With PBEsol, we obtain for the (110) niobium diarsenide surface (C2/m) (slab thickness = 9.3 Å) a surface energy of 1.54 J/m2. With HSE06@PBE, we obtain for the (100) t-zirconium(IV) oxide surface (slab thickness = 5.4 Å) an ionization energy of 5.87 eV. With LDA, we obtain for ε-FeSi-type nickel monosilicide a volume of 10.9 Å³/atom. In the lab, NiSi (Pnma) shows a volume of 12.10 Å³/atom (diffraction). Calculations on Y3ScB8 (P6/mmm) with rSCAN (remark: doubtful: it includes the strain energy of another functional's geometry) yield an energy of mixing from YB2 and ScB2 in the P6/mmm structure of 20.63 meV/atom. With PBE, we obtain for the (010) surface of WMo (Cmmm) (9.0 Å film) (remark: doubtful) a density of states within about 0.2 eV of the Fermi level of 0.907 states/eV per atom. With HSEsol, we obtain for the (11-20) surface of CuCrS2 (R3m) (6.9 Å film) a net magnetic moment of 0.75 μB/atom. Calculations on a film with its surfaces parallel to the (001) planes of wolfram (approximately 14 Å thick, with Au on the outermost W sites) with PBE yield a density of states within about 0.2 eV of the Fermi level of 0.690 states/eV per atom. Calculations on neutral interstitial O in r-boron nitride (50-atom supercell, N-rich conditions) with r2SCAN (remark: doubtful: it includes the strain energy of another functional's geometry) yield a formation energy of 1.79 eV. Calculations on the (010) ZrTiSiGe surface (P2₁/m) (slab thickness = 5.6 Å) with PBEsol yield a work function of 3.90 eV. Calculations on a 2D sheet of TiSn₃Se₈ (titanium tin selenide) (P2/m) (2-layer stack) with PBE+D3(BJ) yield a cleavage energy of 0.38 J/m2. With MACE-MPA-0 (machine-learned potential), we obtain for a neutral Ga vacancy (site 3 of 7) in InGa7As8 (P1) (32-atom cell, from the pure elements) a formation energy of 2.46 eV. Calculations on the (10-10) 4H-carborundum surface (P6₃mc) (slab thickness 5.3 Å, H-passivated) with PBE0@PBE yield a computed band gap of 4.89 eV. Experimentally, bulk SiC (4H, P63mc) has a band gap of 3.26 eV (below 5 K). Calculations on In3SbP2 (I-4m2) with PBE yield a formation energy of -0.14 eV/atom. Calculations on N substituting for O (site 2 of 3) in KLaTi2O6 (P4/mmm) (16.7% N) with PBEsol yield a net spin moment of the cell of 1 μB and a largest spin moment on one atom of 0.247 μB. With SevenNet-l3i5 (machine-learned potential), we obtain for CaCuP (calcium copper phosphide) (P6₃/mmc) a formation energy of -0.88 eV/atom. With PW91, we obtain for C49-titanium disilicide (remark: doubtful: it includes the strain energy of another functional's geometry) a formation energy of -0.51 eV/atom. As measured, TiSi2 (Fddd) has a formation enthalpy of -170 kJ/mol (give or take 0.029, by high-temperature calorimetry).